Compound  Space group  Case  Method  Remark  Result  measured
Al2WO6  P-31m  -  DFT (r2SCAN)  -  mean electron mass 1.72 electron masses  -
Ti3GeO8  C222  -  DFT (PBEsol)  -  volume 11 Å³ per atom  -
K2CdBr4  C2/m  -  DFT (r2SCAN)  doubtful  hole mass (harmonic mean over directions) 1.187 m_e  -
NaBrCl2  R-3m  -  WC  -  calculated band gap 2.0 eV  -
ZrSn2  Cmcm  -  hybrid DFT (HSE06)  -  volume 23 Å³ per atom  -
Ti3ReNi2  P4/mmm  uniaxial strain ∥ [100]: +1.5%  DFT (r2SCAN)  -  density of states within about 0.2 eV of the Fermi level 1.037 states/eV per atom; energy relative to the unstrained cell 1.664 meV/atom; uniaxial stress, positive in tension 2.614 GPa  -
LaNi2P2  I4/mmm  -  PBEsol+SOC  -  calculated band gap 0.0 eV  band gap = 0 eV (metallic, no gap)
LaYMo2N6  Amm2  -  DFT (r2SCAN)  -  mean electron mass 1.20 electron masses  -
MgLa2Al  P4/mmm  -  HISS  -  density of states within about 0.2 eV of the Fermi level 0.677 states/eV per atom; mean Fermi velocity 2.848 10⁵ m/s  -
ordered Ba0.5Ca0.5IrGe3  Amm2  P = 3 GPa  DFT (r2SCAN)  -  lattice constant a 6.300 Å; lattice constant b 6.277 Å; lattice constant c 10.01 Å; density 8.366 g/cm³; mean distance to the nearest neighbour 2.592 Å; shortest distance from Ca to its first shell of neighbours 3.254 Å  -
Ga2Al3P3As2  Imm2  -  DFT-LDA  doubtful  mean electron mass 0.36 electron masses  -
half-Heusler MnCoTe  -  uniaxial strain ∥ [111]: -3%  DFT (r2SCAN)  -  volume 16 Å³ per atom  -
Zr3Se2S  R32  -  DFT (PBEsol)  -  transverse speed of sound in a polycrystal 3.505 km/s; elastic Debye temperature 436.2 K  -
Co2AlGe  P4/mmm  -  hybrid DFT (HSE06)  -  elastic constant C13 123.9 GPa; elastic constant C33 273.7 GPa; elastic constant C44 92.35 GPa; largest spin moment on one atom 1.000 μB; Poisson's ratio (Hill average) 0.288; longitudinal speed of sound in a polycrystal 6.161 km/s  -
CuBSSe  I212121  -  DFT (PBEsol)  -  hole mass (harmonic mean over directions) 0.606 m_e; shear modulus (Hill average) 57.99 GPa; Young's modulus (Hill average) 148.7 GPa; Poisson's ratio (Hill average) 0.282; longitudinal speed of sound in a polycrystal 6.112 km/s  -
Ga2PbBr6  R3  (0001)-plane biaxial strain: -3%  HSE06+D3  -  lattice constant a 6.787 Å; lattice constant c 22.96 Å; density 4.492 g/cm³; mean distance to the nearest neighbour 2.464 Å; shortest distance from Pb to its first shell of neighbours 3.068 Å; longest distance from Pb to its first shell of neighbours 3.069 Å  -
CdZnGeSe4  I-4  uniaxial strain ∥ [100]: -2.4%  hybrid DFT (HSE06)  -  calculated band gap 1.8 eV  -
CaHgF4  P4/mmm  (1+1) SL  DFT (PBEsol)  -  birefringence (extraordinary less ordinary index) -0.019  -
ordered Sc0.5In0.5N  R-3m  -  optB86b-vdW  -  mean electron mass 0.71 electron masses  -
ordered In0.25Al0.75P0.5Sb0.25As0.25  Amm2  P = 6 GPa  HISS+SOC  -  calculated smallest direct gap 0.828 eV  -
Na3TaSe3S  Cm  -  hybrid DFT (HSE06)  -  energy of formation -1.1 eV per atom  -
Pd3FeZn2  P4/mmm  in the Pd3FeCu2 lattice  hybrid DFT (HSE06)  doubtful: the run may have ended in a false, metastable or unconverged electronic or spin state  density of states within about 0.2 eV of the Fermi level 0.389 states/eV per atom; spin polarisation near the Fermi level -34.21 %  -
Sr2CdI6  P-31m  P = 3 GPa  MACE-MPA-0+D3(BJ) (machine-learned potential)  without LO-TO splitting  top optical phonon 155 cm⁻¹  -
PtGaGe  F-43m  -  DFT (PBEsol)  doubtful  density of states within about 0.4 eV of the Fermi level 0.353 states/eV per atom  -
Ba2N2F  C2/c  +2% biaxial strain in the (001) plane  rev-vdW-DF2  -  density of states within about 0.2 eV of the Fermi level 0.386 states/eV per atom  -
RuCuTi2  Fm-3m  -  optB88-vdW  -  volume 15 Å³ per atom  -
NbPt2  Immm  +2% uniaxial strain along [010]  rMS-RPBEl  -  calculated band gap 0.0 eV  -
InAl5AsSb5  P3m1  -  DFT (PBEsol)  without LO-TO splitting  top optical phonon 354 cm⁻¹  -
Cs2Al2Sb2S  C2/m  -  mBJ  -  hole mass (harmonic mean over directions) 0.518 m_e  -
SrCa2F6  P-31m  (0001)-plane biaxial strain: +0.8%  hybrid DFT (HSE06)  -  lowest optical phonon at the zone centre (negative if imaginary) 83.13 cm⁻¹  -
In4GaAl3Sb8  I-4m2  -  hybrid DFT (HSE06)  doubtful: it includes the strain energy of another functional's geometry  energy of formation -0.2 eV per atom  -
HfTaGaC  P-3m1  -  PET-OMAD-S (machine-learned potential)  -  shear modulus (Hill average) 98.15 GPa; Young's modulus (Hill average) 243.8 GPa; elastic constant C11 273.1 GPa; elastic constant C12 86.14 GPa; elastic constant C13 109.7 GPa; elastic constant C33 258.5 GPa  -